graphite (C) in No. 194 / vdW-DF3-opt1 / average volume per atom: 8.6 Å³ per atom; vs observed: volume = 8.82 Å³/atom (diffraction)